Rb2CdHgSb2 (P-6m2)
functional: r²SCAN
unit-cell edge length a: 4.859 Å
c-axis length: 10.99 Å
ρ: 5.376 g/cm^3
⟨d_NN⟩: 3.176 Å

ZrAgGa (P-6m2), constrained to the ZrAgAl lattice
functional: GGA-PBEsol
ρ_0λ within the basal plane: 20.67 10⁻¹⁶ Ω m²
product of resistivity and electron mean free path along the c direction: 7.638 10⁻¹⁶ Ω m²

BaSr2Y (P4/mmm)
functional: r²SCAN
remark: without LO-TO splitting
highest Γ-point phonon frequency: 117 cm-1

In5GaN6 (P3m1)
functional: r²SCAN
lowest zone-centre optic mode frequency (negative when imaginary): 49.01 cm-1
Tr(κ_L)/3 at 300 K: 50.19 W/m-K
phonon thermal conductivity perpendicular to the c-axis at 300 K: 56.61 W/m-K
κ_l,avg (300 K, no isotope scattering): 50.89 W/m-K

TiSn2Se6 (C2/m)
functional: HSE
remark: doubtful: it includes the strain energy of another functional's geometry
ΔH_f: -0.6 eV/atom

Tl2S (thallium(I) sulfide) (P-3m1)
functional: r²SCAN+SOC
volume: 31 Å^3/atom
experimental value: volume = 28.71 Å³/atom (diffraction)

MgBi4O8 (P-1), (001)-plane biaxial strain: +1%
functional: HSE
theoretical E_g: 1.9 eV

Cu2SnGeAs4 (I-4)
functional: SevenNet-0 (machine-learned potential)
volume: 24 Å^3/atom

ordered Sn0.5Ge0.4Si0.1 (Imm2), pressurized to 6 GPa
functional: HSE
remark: doubtful
theoretical lowest direct band-gap energy E_dir: 0.278 eV

Pd3In (Pm-3m)
functional: LDA
density of states within about 0.2 eV of the Fermi energy: 0.808 states/eV per atom
mean carrier speed at the Fermi energy: 3.621 10⁵ m/s

ZnAl4Sb4S (R3m)
functional: GGA-PBEsol
ΔH_f: -0.2 eV/atom

LaBiInS4Cl (Cm)
functional: MACE-MPA-0+D3(BJ) (machine-learned potential)
ΔH_f: -1.3 eV/atom

LiLaPtSn (F-43m)
functional: r²SCAN
CBM effective mass: 0.53 m0

MgPt3Ag2 (P-3m1)
functional: HSE
density of states within about 0.2 eV of the Fermi energy: 0.193 states/eV per atom

Al2C3 (C2/m), constrained to the Mg2C3 lattice
functional: r²SCAN
theoretical E_g: 0.0 eV

sinoite (disilicon dinitride oxide)
functional: HSE
theoretical E_g: 6.6 eV